First-principles data

- rhombohedral In2Mo3O12 in R-3c: r2SCAN+rVV10 D_calc 3.56 g/cm^3, energy relative to competing phases 11 meV atom⁻¹, crystal binding energy relative to isolated atoms 5.41 eV atom⁻¹
- Pt4Ge in P3m1, (01-11) surface: r2SCAN+rVV10 specific surface energy 1.22 J m⁻²
- monoclinic Sr2Cu(AsO4)2 in C2/m: r2SCAN+U compression modulus 64 GPa
- hexagonal HfAl2 in P63/mmc, no spin: r²SCAN enthalpy of formation -0.51 eV atom⁻¹
- hexagonal BeWN2 in P63mc: HSE06 theoretical E_gap 1.88 eV
- orthorhombic FePd5 in Cmmm: r²SCAN magnetic moment 0.88 Bohr magnetons per atom
- hexagonal Zr2CO (0001) surface in P63/mmc: RPBE RPBE ΔE_ads(*H) -0.88 eV
- KMnO2 in Cmcm: r2SCAN+U, with faces that a learned potential relaxed and DFT didn't nanoparticle formation energy ΔEf at a size of 5 nm, using slab models relaxed only with a machine-learned interatomic potential -1.849 eV atom⁻¹
- BeSiAs2 in Pna21, (110) surface: r²SCAN specific surface energy 0.89 J m⁻²
- HgGa2S4 in I-4: HSE06+D3 theoretical minimum direct band gap 2.79 eV, theoretical energy gap including spin-orbit interaction 2.76 eV, D_calc 5.10 g/cm^3, energy relative to competing phases -36 meV atom⁻¹; vs expt.: smallest direct gap 2.84 eV (thiogallate, 300 K, optical), band gap 2.84 eV, density 4.95 g/cm³ (chalcopyrite type)
- tetragonal Y3In2 in P4/mbm: r²SCAN shear modulus 38 GPa, Young's modulus E 95 GPa
- tetragonal BaAgZnAlTe4 in I-4: r2SCAN+rVV10 compression modulus 38 GPa
- triclinic Zn35OTe27S7 in P1: HSEsol enthalpy of formation -0.64 eV atom⁻¹
- orthorhombic AgTe (001) surface in Pmmn: r2SCAN+D4 specific surface energy 0.18 J m⁻²
- andalusite (Al2SiO5): r²SCAN compression modulus 159 GPa; vs expt.: bulk modulus 144.2 GPa (single crystal, single-crystal X-ray diffraction to 9.8 GPa)
- monoclinic K3Sr16Sm5As2S22 in Cm, neutral vacancy on the sulfur sublattice, S-rich: r2SCAN+rVV10 E_f 5.33 eV
- MnO(SO4) in C2/c: r2SCAN+U+rVV10 maximum magnetic moment on an individual atom 2.26 μB, saturation magnetisation μ_0M_s 0.00 T, energy by which FM order is favored over the best competing order -76 meV per magnetic atom
- BaSrYCu4O8 in Amm2: r²SCAN enthalpy of formation -1.90 eV atom⁻¹
- rhombohedral ScZrMnAl3 in R3m: r²SCAN average vacancy-set energy 2.14 eV
- orthorhombic SrCa5Cd2O8 in Cmmm, carriers: electrons: HSE06 smallest principal electron effective mass (HSE06) 0.32 m_e, me* (HSE06, heaviest direction) 0.38 m_e, assured m*_DOS,e (HSE06) 0.35 m_e, Nv*K* (electrons, HSE06) 1, assured Nv*K* for electrons (HSE06) 1, HSE06 minimum direct CB1–CB2 splitting near the CBM 1.91 eV
- triclinic Mo3SClF23 in P1: optB86b-vdW magnetic moment 0.00 Bohr magnetons per atom
- orthorhombic InTiMo2O6 in Amm2: r2SCAN0 enthalpy of formation -2.06 eV atom⁻¹
- triclinic RbKNaTlF6 in P-1: r²SCAN average volume per atom 17.9 A^3/atom
- RhPdCu2ZnAl3 in P4mm, (110) surface: r²SCAN (remark: on (110), nearest to Rh) r²SCAN barrier height Eb for dissociative chemisorption of gaseous H2 0.09 eV
- triclinic W7S30 in P1: HSE06+D3 theoretical minimum direct band gap 2.65 eV, theoretical energy gap including spin-orbit interaction 2.30 eV, D_calc 4.71 g/cm^3, energy relative to competing phases 46 meV atom⁻¹
- tetragonal CoGeTeO6 in P42nm: r2SCAN+U theoretical minimum direct band gap 1.00 eV
- rhombohedral CsB4O6 in R-3: r2SCAN, quasi-harmonic to first order mean linear thermal expansion coefficient at room temperature from r2SCAN 10.9 ×10⁻⁶ K⁻¹, thermodynamic Gruneisen parameter γth at room temperature from the r2SCAN meta-GGA 0.66, thermal pressure coefficient αK_T at room temperature calculated with r²SCAN 1.13 MPa/K, linear thermal expansion coefficient along the a axis at room temperature (r2SCAN) 0.5 ×10⁻⁶ K⁻¹, linear thermal expansion coefficient along the b axis at room temperature (r2SCAN) 0.5 ×10⁻⁶ K⁻¹, r²SCAN linear thermal expansion coefficient αc at room temperature 31.5 ×10⁻⁶ K⁻¹
- tetragonal Ta3Re4Al (116) surface in I4/mmm: r²SCAN specific surface energy 3.29 J m⁻²
- orthorhombic Mg2CoN2 in Cmme: HSE06 theoretical E_gap 1.81 eV
- PbBi2O4 in Pcc2: optB86b-vdW magnetic moment 0.00 Bohr magnetons per atom
- tetragonal KNa2PO4 in I-42m: r²SCAN average volume per atom 13.8 A^3/atom
- orthorhombic YMg4Cu (100) surface in Cmmm: r²SCAN electron work function 3.36 eV